Simulation summary

Q: What does r2SCAN meta-GGA give for LuRe2BC [Cmcm]?
A: The calculated band gap is 0.00 eV.

Q: What does HSE06 hybrid DFT give for chalcopyrite zinc silicon arsenide?
A: The calculated band gap is 1.75 eV.
In experiments on it, the band gap is 1.7 eV.

Task: estimate the HSE06+D3 result for Cu₄TiS₄ [No. 121].
Answer: calculated band gap 2.40 eV

Task: estimate the HSE06 hybrid DFT result for Hf₂As₂S₇ [No. 6].
Answer: calculated band gap 1.38 eV

Task: estimate the r2SCAN+rVV10 result for CsC₆ [No. 166].
Answer: calculated band gap 0.00 eV

Task: estimate the HSE06 hybrid DFT result for Ce(TeO₃)₂ [No. 14].
Answer: calculated band gap 2.73 eV

Task: estimate the r2SCAN meta-GGA result for K₂Na₃La₃O₇ [No. 160].
Answer: calculated band gap 2.26 eV

Task: estimate the HSE06 hybrid DFT result for TlAl₂PS₂ [No. 115].
Answer: calculated band gap 2.27 eV

Task: estimate the HSE06 hybrid DFT result for CsK₂BN₂ [No. 139].
Answer: calculated band gap 3.09 eV

Q: What does r2SCAN meta-GGA give for Zr₂Cu₄As₅ [No. 139]?
A: The calculated band gap is 0.00 eV.

Q: What does DD-r2SCANH with spin-orbit coupling give for SrHgO2 [R-3m]?
A: The calculated band gap is 5.15 eV.

Task: estimate the DD-r2SCANH result for LiSi₂BO₆ [No. 5].
Answer: calculated band gap 10.35 eV

Q: What does HSE06 hybrid DFT give for Na₂ZnGeO₄ [No. 7]?
A: The calculated band gap is 4.56 eV.

Task: estimate the DFT (PBE) result for La₂InGe₂ [No. 127].
Answer: calculated band gap 0.00 eV

Task: estimate the r2SCAN+rVV10 result for pyrite-type platinum diphosphide [No. 205].
Answer: calculated band gap 1.37 eV

Task: estimate the DD-r2SCANH with spin-orbit coupling result for Sr2InTaO6 [P21/c].
Answer: calculated band gap 6.93 eV
Experimentally, it has a band gap of 3.84 eV (powder, diffuse reflectance).

Task: estimate the DD-r2SCANH with spin-orbit coupling result for BaBr₂·H₂O [No. 11].
Answer: calculated band gap 7.14 eV

Q: What does r2SCAN meta-GGA give for lithium magnesium orthosilicate [No. 14]?
A: The calculated band gap is 5.58 eV.

Q: What does r2SCAN+rVV10 give for HgCdO2 [C2/m]?
A: The calculated band gap is 1.05 eV.

Task: estimate the r2SCAN meta-GGA result for Cu3As [P63/mmc].
Answer: calculated band gap 0.00 eV

Task: estimate the DD-r2SCANH with spin-orbit coupling result for alpha-Zn2V2O7 [C2/c].
Answer: calculated band gap 4.98 eV

Q: What does r2SCAN+rVV10 give for H2Si2O3 [P321]?
A: The calculated band gap is 7.10 eV.

Q: What does HSE06 hybrid DFT give for ZrNCl [R-3m]?
A: The calculated band gap is 2.73 eV.
Experiment gives ZrNCl (R-3m) a band gap of 2.5 eV.

Q: What does r2SCAN meta-GGA give for neodymium magnesium titanate [No. 148] (remark: 4f levels left out)?
A: The calculated band gap is 3.76 eV.